Q: What does HSE give for RhAl [P42/mmc]?
A: The calculated bandgap energy is 0.0 eV.

Q: What does HSE give for NbNi2Ag [P4/mmm]?
A: The calculated bandgap energy is 0.0 eV.

Task: estimate the HSE12s result for Zr2ZnAl [I4/mmm].
Answer: calculated bandgap energy 0.0 eV

Q: What does evGW@r2SCAN give for ScAl5N6 [P-4m2] (biaxially strained by -0.8% in the (110) plane) (remark: doubtful: the result may have an error that comes from the set-up or the analysis)?
A: The calculated bandgap energy is 4.5 eV.

Task: estimate the HISS result for ordered Si0.5Ge0.5Cl2 [Pmn21] (biaxially strained by +1% in the (100) plane).
Answer: calculated bandgap energy 3.2 eV

Q: What does HSE give for Dy2AsO2 [I4/mmm]?
A: The calculated bandgap energy is 0.0 eV.

Task: estimate the vdW-DF3-opt2 result for IrRu3 [Cmmm].
Answer: calculated bandgap energy 0.0 eV

Q: What does PBE0-1/3 give for BiSbO3 [Pna21] (uniaxial [100] strain of -1.5%)?
A: The calculated bandgap energy is 4.7 eV.

Task: estimate the HSE12s result for YIrAl2 [Cmcm].
Answer: calculated bandgap energy 0.0 eV

Task: estimate the HSE result for SnGe8Si3 [Pmm2].
Answer: calculated bandgap energy 0.7 eV

Task: estimate the M06-2X result for SnSSe [I212121] (using the GeSSe cell parameters).
Answer: calculated bandgap energy 4.9 eV
Experimentally, SnSSe (alloy, P-3m1) has a band gap of 1.59 eV (nanostructure, diffuse reflectance).

Q: What does HSEsol+SOC give for Heusler Rh2CuSn [Fm-3m]?
A: The calculated bandgap energy is 0.0 eV.

Q: What does TPSS give for ordered Sc0.25Ga0.5Al0.25N [Pmm2] (uniaxial strain ∥ [100]: +3%, transverse dimensions constant)?
A: The calculated bandgap energy is 2.3 eV.

Q: What does LDA give for ordered LaOBr0.5I0.5 [P4mm]?
A: The calculated bandgap energy is 3.2 eV.

Q: What does r2SCAN+SOC give for ordered Mg0.5Zn1.5Cu [P6/mmm]?
A: The calculated bandgap energy is 0.0 eV.

Task: estimate the HSE12s result for Ca2Rh3As [R-3m] (biaxially strained by -1% in the (0001) plane).
Answer: calculated bandgap energy 0.0 eV

Task: estimate the HSE result for Cr5Ru3 [P4/mmm].
Answer: calculated bandgap energy 0.0 eV
In experiments on Cr5Ru3 (phase not stated), the band gap is 0 eV (a metal, no gap).

Task: estimate the LAK result for RbIrSe2 [R3m] (using the KIrSe2 cell parameters).
Answer: calculated bandgap energy 1.5 eV

Q: What does HSE12s give for AlVO4 [P2/c]?
A: The calculated bandgap energy is 3.1 eV.

Task: estimate the HSE03 result for VAu4 [I4/mmm].
Answer: calculated bandgap energy 0.0 eV

Q: What does GGA-PBEsol give for B19 TiAu (biaxially strained by -3% in the (100) plane, cell otherwise fixed)?
A: The calculated bandgap energy is 0.0 eV.

Q: What does HSE give for CdHfF6 [Fm-3m] (remark: doubtful: two programs disagree under PBEsol)?
A: The calculated bandgap energy is 8.0 eV.

Task: estimate the DD-RSH-CAM result for CaIn2S3O [Cm].
Answer: calculated bandgap energy 3.1 eV

Task: estimate the HSE result for ZnO [P3m1].
Answer: calculated bandgap energy 2.4 eV
Experiment gives ZnO (phase not stated) a band gap of 3.35 eV (bulk, listed as optical band gap).